Computed values

KNaYb2Se4 (#187), periodic 1/1 multilayer; HSE06 hybrid DFT; directionally averaged hole effective mass (harmonic mean): 0.471 m_e
Sr2CaMgCd2Sb2As2 (#8); MACE-MPA-0 (machine-learned potential); elastic-constant Debye temperature TD: 228.4 K
TiGaRuIr (P3m1), 3 + 3 superlattice; SevenNet-l3i5 (machine-learned potential); volume: 14.5 Å3/atom
HfZrTa2Ge2 (#107); PET-MAD-S 1.6 (machine-learned potential); E_f: -0.66 eV per atom
Y2N (P63mc); mTASK; N(E) within ~0.4 eV of EF: 0.594 states/eV per atom
MnCo2Ge (Fm-3m); MGGAC; magnetization M: 1.26 μ_B/atom; vs experimental value: saturation moment per atom = 1.27 μB (low temperature compared to Tc, SQUID magnetometry)
LaAg2In2 (#139); LAK; N(E) within ~0.4 eV of EF: 0.552 states/eV per atom
Zn2C (#225); DFT (PBEsol); calculated energy gap: 0.00 eV
BaCaMg4Sb4 (#65), periodic 1/1 multilayer; HSE06 hybrid DFT; median optical transition energy: 3.599 eV
lanthanum tantalate (LaTaO4) (#36); GW (G0W0 from r²SCAN); calculated energy gap: 5.21 eV
Li2YAg (#216); r2SCAN meta-GGA; mass density: 4.146 g/cm3; nearest-neighbor distance averaged over all atoms: 3.015 Å; a: 6.962 Å; Li–neighbour distance averaged over the 8 closest atoms: 3.015 Å
CuPdAu2Ni2Sn4 (#156), periodic 1/1 multilayer; DFT (PBEsol); N(E) within ~0.4 eV of EF: 0.345 states/eV per atom
TaCu2Pd (Pmmn); PET-OMat-S (machine-learned potential); E_f: -0.11 eV per atom
inverse Heusler Fe2NiAl; TPSS; volume: 11.5 Å3/atom
KRbBr2F2 (#65), periodic 1/1 multilayer; DFT (PBEsol); calculated energy gap: 2.05 eV
cadmium germanium phosphide (CdGeP2) (#160); DFT (PBEsol); volume: 22.8 Å3/atom; vs experimental value: CdGeP2 (I-42d): volume = 22.15 Å³/atom (diffraction)
Co4NiAg (#38); rMS-RPBEl; magnetization M: 1.30 μ_B/atom
post-perovskite calcium iridate; DFT (PBEsol); N(E) within ~0.4 eV of EF: 0.501 states/eV per atom; largest local magnetic moment (spin contribution): 0.205 Bohr magnetons
VZnAlGa (#119), periodic 3/3 multilayer; MS-PBEl; N(E) within ~0.4 eV of EF: 0.539 states/eV per atom
rock-salt HgS (Fm-3m); HSE06 hybrid DFT; calculated energy gap: 0.00 eV; vs experimental value: HgS (phase not stated): band gap = 2.0 eV (pigment vermilion)
NbAsP (#13), periodic 2/2 multilayer; DFT (PBEsol); E_f: -0.68 eV per atom
SrIrO3 (Cmcm); HSE06 hybrid DFT; calculated energy gap: 0.00 eV; vs experimental value: SrIrO3 (Pnma): band gap = 0 eV (a metal, no gap)
CdZn5Se3S3 (#146), periodic 1/1 multilayer; DFT-LDA; directionally averaged hole effective mass (harmonic mean): 0.275 m_e
V2Ru4ZnSi (#123), periodic 1/1 multilayer; DFT (PBEsol); E_f: -0.47 eV per atom
W4B3C3 (#38), periodic 1/1 multilayer; r2SCAN meta-GGA; E_f: 0.32 eV per atom
CoIrAl2 (#123), periodic 1/1 multilayer; DFT (PBEsol); mass density: 10.26 g/cm3; nearest-neighbor distance averaged over all atoms: 2.498 Å; a: 2.921 Å; unit-cell parameter c: 5.790 Å; Co–neighbour distance averaged over the 8 closest atoms: 2.473 Å; Ir–neighbour distance averaged over the 8 closest atoms: 2.574 Å
Ti2W4MnCo (P21/m), 2 + 2 superlattice; DFT (PBEsol); E_f: -0.09 eV per atom
TiTaRuNi3 (#160); r²SCAN+rVV10 (remark: doubtful: it includes the strain energy of another functional's geometry); E_f: -0.26 eV per atom
NbVTe4 (#164), periodic 4/4 multilayer; rev-vdW-DF2; mass density: 7.060 g/cm3; nearest-neighbor distance averaged over all atoms: 2.751 Å; a: 3.649 Å; unit-cell parameter c: 53.37 Å; Nb–neighbour distance averaged over the 6 closest atoms: 2.802 Å; V–neighbour distance averaged over the 6 closest atoms: 2.700 Å
KNaNbCl2Br4 (#8), periodic 1/1 multilayer; PBEsol+DMFT; largest lasting magnetic moment of any d shell in the paramagnetic regime: 0.946 Bohr magnetons; largest instantaneous d-shell moment m_inst: 1.648 Bohr magnetons
CsAuSe2 (#127); sX-LDA; calculated energy gap: 1.41 eV
Li2Lu2Pd2SiGe (#160), periodic 2/2 multilayer; r2SCAN meta-GGA; electron effective mass m*: 0.36 m_e